Computed values

Task: estimate the MACE-MPA-0 (machine-learned potential) result for Co4 Mo1 Nb1 in F-43m.
Answer: ΔHf -0.06 eV atom⁻¹

Q: What does rev-vdW-DF2 give for Se8 Te2 Zr5 in P3m1?
A: The volume per atom is 26.1 Å³ per atom.

Task: estimate the PBEsol+DMFT result for TiMnPdCd in Pmmm (-0.75% biaxial strain in the (010) plane).
Answer: calculated energy band gap 0.00 eV

Task: estimate the GW (G₀W₀@r²SCAN) result for K8 Li3 Na1 P4 in Imm2.
Answer: calculated energy band gap 1.36 eV

Q: What does HISS give for B3 Cr5 in I4/mcm (biaxial ε∥ = +0.75%, (001) plane)?
A: The volume per atom is 8.8 Å³ per atom.
Measurements on unstrained B3 Cr5 (I4/mcm) find a volume of 9.91 Å³/atom (diffraction).

Q: What does DFT-PBEsol give for Mo2 Nb1 O6 Ti1 in R3 (at p = 2.5 GPa)?
A: The DOS within ~0.2 eV of EF is 0.682 states/eV per atom, the spin polarization near EF is -12.20 % and the highest spin moment of any atom is 0.359 Bohr magnetons.

Q: What does DFT (r2SCAN) give for Cu2 Ni2 Zn1 in R-3m?
A: The ΔHf is 0.01 eV atom⁻¹.

Q: What does rev-vdW-DF2 give for Co1 I3 in C2/m (+0.8% [010] uniaxial strain) (remark: doubtful)?
A: The harmonic mean of the directional hole effective masses is 1.453 mₑ.

Task: estimate the DFT (r2SCAN) result for Cd1 Pb2 S2 Se2 Sn1 in Pm (biaxial ε∥ = -0.8%, (100) plane).
Answer: maximum first-shell bond length around lead 3.153 Å and ε⊥ (normal to the (100) plane) 0.800 %

Task: estimate the PET-OMAD-S (machine-learned potential) result for TaV3Pd4 in P-1.
Answer: G_VRH 51.94 GPa, Hill-averaged Young's modulus 143.6 GPa, highest Γ-point phonon frequency of the simulation cell 281.3 cm⁻¹, Poisson's ratio from the Hill-averaged bulk and shear moduli 0.383, longitudinal sound speed in the polycrystalline material 5.003 km s⁻¹ and polycrystalline shear wave velocity 2.182 km s⁻¹

Q: What does BLYP give for Ag1 Au3 In3 Sb2 in C2221 (remark: doubtful: it includes the strain energy of another functional's geometry)?
A: The ΔHf is 0.01 eV atom⁻¹.

Q: What does PET-OMAD-S (machine-learned potential) give for strontium metatantalate in P4/mmm (biaxial ε∥ = -1%, (001) plane)?
A: The volume per atom is 13.4 Å³ per atom.
As measured, unstrained SrTa2O6 (Pnma) has a volume of 13.12 Å³/atom (diffraction).

Q: What does PET-OMAD-S (machine-learned potential) give for Al1 As2 In4 N3 in Cm?
A: The G_VRH is 35.93 GPa, the Hill-averaged Young's modulus is 95.69 GPa, the Poisson's ratio from the Hill-averaged bulk and shear moduli is 0.332, the Vickers hardness predicted by an empirical model is 5.425 GPa, the longitudinal sound speed in the polycrystalline material is 4.824 km s⁻¹ and the polycrystalline shear wave velocity is 2.421 km s⁻¹.

Task: estimate the DFT-PBEsol result for Y3AlO6 in R3 (at 12 GPa) (remark: doubtful).
Answer: harmonic mean of the directional hole effective masses 1.168 mₑ

Q: What does SG4 give for Ir3 Sc2 Ti2 in R-3m?
A: The DOS within ~0.2 eV of EF is 0.458 states/eV per atom.

Q: What does GFN1-xTB (tight binding) give for TiIr7 in Fm-3m?
A: The longitudinal sound speed in the polycrystalline material is 4.322 km s⁻¹, the polycrystalline shear wave velocity is 2.561 km s⁻¹ and the Debye temperature from elastic constants is 342.8 K.

Q: What does DFT-PBEsol give for Ga1 N8 Sc1 Y6 in P2/m?
A: The volume per atom is 13.3 Å³ per atom.

Q: What does HSE03 give for Cr1 Li1 Se2 in R-3m?
A: The magnetization M is 0.75 μ_B/atom.

Task: estimate the DFT (r2SCAN) result for Mn2 Pt1 Ti1 in P4/mmm (udud magnetic order) (remark: doubtful).
Answer: E − E(FM start) 273.2 meV per Mn atom

Q: What does hybrid DFT (HSE06) give for Al1 Cr1 Ni2 in Fm-3m?
A: The DOS within ~0.2 eV of EF is 0.191 states/eV per atom, the spin polarization near EF is 82.46 % and the highest spin moment of any atom is 3.454 Bohr magnetons.

Q: What does HSE06+D3 give for magnesium metagermanate in P21/m (at p = 1 GPa)?
A: The calculated energy band gap is 5.21 eV.
In the lab, MgGeO3 (Pbca) at ambient pressure shows an optical gap of 5.68 eV (polycrystal, 295 K, diffuse reflectance).

Q: What does DFT-PBEsol give for potassium monouranate in I4/mmm (biaxial ε∥ = +1%, (100) plane)?
A: The ε(0) is 13.6.

Task: estimate the hybrid DFT (HSE06) result for Co1 Cr1 P1 Pt4 in P4/mmm.
Answer: magnetization M 0.82 μ_B/atom

Q: What does B3LYP give for Bi1 Cd2 P1 Se6 in Cmc21?
A: The calculated energy band gap is 1.87 eV.